Computed values

| formula | space group | system | method | calculated energy gap [eV] | experiment |
|---|---|---|---|---|---|
| Li2AgAsI6 | R-3 | pressurized to 6 GPa | B3PW91 | 2.87 | - |
| InAl3N4 | Pm | +3% biaxial strain in the (001) plane | HSE06@PBE | 3.15 | - |
| LaFe2Ga | P63/mmc | moments aligned ferromagnetically | optB88-vdW | 0.00 | - |
| PbSi9C2 | P3m1 | - | LDA | 0.00 | - |
| C8H8BrNO2 | P21 | +6.75% [100]/[010] shear strain | HSE06+D3(BJ) | 3.34 | - |
| Ti2Rh2CoCuAl2 | P-4m2 | - | PBEsol+DMFT | 0.00 | - |
| Al4Nb3C6 | R-3m | - | r2SCAN | 0.00 | - |
| Cd3HgSe4 | Pmm2 | - | r2SCAN | 0.54 | - |
| CrPd3 | I4/mmm | - | r2SCAN+SOC | 0.00 | - |
| Pt2Mo-type VNi2 | Immm | +1.5% shear strain between [010] and [100] | r2SCAN+rVV10 | 0.00 | - |
| ZnV2Se4 | C2/m | - | r2SCAN | 0.00 | - |
| Sr2TiO3F2 | P4/nmm | - | HSE06 | 3.94 | band gap = 3.36 eV (powder, 295 K, diffuse reflectance) |